Q: What does PBE+U give for NiMn₂F₆ in R3?
A: The maximum atomic magnetic moment μ_max is 4.27 μB, the magnetisation μ_0M is 0.18 T and the energy gain of the FM state over the most stable alternative spin configuration is -12 meV per magnetic atom.

Q: What does r2SCAN meta-GGA give for ZnSe₂S in Ama2?
A: The formation energy per atom is -0.2 eV/atom.

Task: estimate the r²SCAN+rVV10 result for Pb₅Po₃Se₂ in R3̄m.
Answer: wavenumber of the softest optical phonon 19 cm-1 and highest optical phonon frequency for q → 0 including the nonanalytic term 137 cm-1

Task: estimate the r2SCAN meta-GGA result for NaCaVO₄ in Cmcm.
Answer: crystallographic density D_x 3.05 g cm⁻³, formation energy ΔE_cp relative to the most competing phases 13 meV atom⁻¹ and cohesive energy (E_coh) 5.59 eV/atom

Task: estimate the r2SCAN meta-GGA result for LaCd2SbO6 in R3.
Answer: formation energy per atom -2.0 eV/atom

Task: estimate the r²SCAN+rVV10 result for Na2HgS2 in Pnnm.
Answer: mean atomic volume 24 Å³/atom

Task: estimate the r²SCAN+rVV10 result for LiLaIn₂I₆ in R3.
Answer: crystallographic density D_x 4.58 g cm⁻³, formation energy ΔE_cp relative to the most competing phases 70 meV atom⁻¹ and cohesive energy (E_coh) 3.11 eV/atom

Task: estimate the HSE06 hybrid DFT result for NaBaN in P4/nmm.
Answer: calculated minimum vertical gap between the valence and conduction bands 0.61 eV

Task: estimate the r2SCAN meta-GGA result for Ca₃Pt in Cmcm.
Answer: spectrally averaged (700–1350 nm) volume-normalised absorption of a small nanosphere in water 6.6 μm² per μm³ and spectrally averaged (400–700 nm) volume-normalised absorption of a small nanosphere in water 47.4 μm² per μm³

Task: estimate the r2SCAN meta-GGA result for K3VO4 in I-42m.
Answer: electronic contribution to the dielectric constant 2.62, lowest Γ-point optical vibrational wavenumber 16 cm-1, highest optical phonon frequency for q → 0 including the nonanalytic term 867 cm-1 and mean polar phonon frequency 17 cm-1

Task: estimate the r²SCAN+rVV10 result for Cd₃SbI₃ in Pm.
Answer: average electron effective mass 0.20 m_0

Q: What does r2SCAN meta-GGA give for Lu2Mg3Pd5 in R-3m?
A: The net magnetic moment μ is 0.0 μ_B/atom.

Task: estimate the r2SCAN meta-GGA result for Rh₃Pb₄Sn₃ in Im3̄m.
Answer: mean atomic volume 23 Å³/atom

Q: What does Boltzmann equation in PET-MAD, on a structure that the potential relaxed and DFT didn't give for double perovskite Ba₂ZnWO₆ (temperature: 300)?
A: The directionally averaged lattice contribution to the thermal conductivity at 300 K (MLFF + BTE) is 4.48 W/(m K), the maximum directional lattice thermal conductivity κ_lat at T = 300 K (BTE with MLIP force constants) is 4.48 W/(m K), the smallest principal value of the MLIP-based BTE lattice thermal conductivity tensor at 300 K is 4.48 W/(m K), the ratio of largest to smallest principal lattice thermal conductivity at 300 K from the phonon Boltzmann equation with a machine-learnt potential is 1.00, the average lattice thermal conductivity without isotope scattering at 300 K from the Boltzmann transport equation with a machine-learned interatomic potential is 4.51 W/(m K) and the average phonon broadening relative to mode frequency at 300 K from the BTE with a machine-learning force field is 2.2 %.

Task: estimate the a symmetry test for polarity (on r²SCAN+U's structure) result for cubic Rb₂KFeF₆.
Answer: intrinsic coercive electric field E_c 0.0 MV/cm

Task: estimate the r2SCAN meta-GGA result for YRh₂Zn in P4/mmm.
Answer: net magnetic moment μ 0.0 μ_B/atom

Task: estimate the r2SCAN meta-GGA result for NaLiAu₄ in F4̄3m.
Answer: mean atomic volume 20 Å³/atom

Task: estimate the r2SCAN meta-GGA result for Y₃MgAg₄ in Im3̄m.
Answer: crystallographic density D_x 6.59 g cm⁻³, formation energy ΔE_cp relative to the most competing phases 68 meV atom⁻¹ and Fermi-level density of states 0.63 per eV per atom

Q: What does vdW-DF-cx give for MoIrGa in F4̄3m?
A: The crystallographic density D_x is 11.68 g cm⁻³ and the Fermi-level density of states is 0.098 per eV per atom.

Q: What does r²SCAN+rVV10 give for KNa₂PO₄ in Pmn2₁?
A: The mean atomic volume is 14 Å³/atom.

Q: What does linear response in PBEsol give for HfVSi in P4/nmm?
A: The dimensionless e-ph coupling constant is 0.23.

Task: estimate the time-dependent LDA result for Sr2GaSnN in P21/m.
Answer: main peak position of the TDDFT energy-loss function 12.4 eV

Q: What does PBEsol, of the electrons alone, at long wavelengths give for SmBiV2O8 in I-4m2?
A: The RI is 2.241 and the optical birefringence is 0.295.

Task: estimate the r²SCAN+rVV10 result for NaPaN₂ in R3̄m.
Answer: average electron effective mass 3.70 m_0

Task: estimate the r²SCAN+rVV10 result for K3AuSO4 in P-43m.
Answer: net magnetic moment μ 0.0 μ_B/atom

Q: What does r²SCAN+rVV10 give for chalcopyrite MgSiAs2 in I-42d?
A: The formation energy per atom is -0.4 eV/atom.

Task: estimate the r²SCAN+rVV10 result for PbLa₂S₄ in P4̄.
Answer: net magnetic moment μ 0.0 μ_B/atom

Task: estimate the r²SCAN, averaged at 300 K result for beta-Si₃N₄.
Answer: direction-averaged hole mass 1.10 m_0

Q: What does r2SCAN meta-GGA give for RhPdBe₂ in P4/mmm?
A: The crystallographic density D_x is 8.72 g cm⁻³, the formation energy ΔE_cp relative to the most competing phases is -12 meV atom⁻¹, the cohesive energy (E_coh) is 4.96 eV/atom and the Fermi-level density of states is 0.24 per eV per atom.

Experiment gives ThN (Fm-3m) a density of 11.9 g/cm³ and a cohesive energy of 1426 kJ/mol, or 7.39 eV per atom (heats of formation).
Task: estimate the r2SCAN meta-GGA result for rock-salt ThN in Fm-3m.
Answer: crystallographic density D_x 11.83 g cm⁻³, formation energy ΔE_cp relative to the most competing phases -94 meV atom⁻¹, cohesive energy (E_coh) 7.09 eV/atom and Fermi-level density of states 0.51 per eV per atom

Experiment gives Li2GeO3 (Cmc21) a volume of 10.66 Å³/atom (diffraction).
Task: estimate the PBE0 result for Li2GeO3 in Cmc21.
Answer: mean atomic volume 11 Å³/atom

In experiments on Ca2CdP2 (Cmc21), the optical gap is 1.98 eV (at an unstated temperature, by optical measurements).
Q: What does HSE06 hybrid DFT give for Ca₂CdP₂ in Cmc2₁?
A: The calculated minimum vertical gap between the valence and conduction bands is 2.04 eV, the crystallographic density D_x is 3.54 g cm⁻³ and the formation energy ΔE_cp relative to the most competing phases is -46 meV atom⁻¹.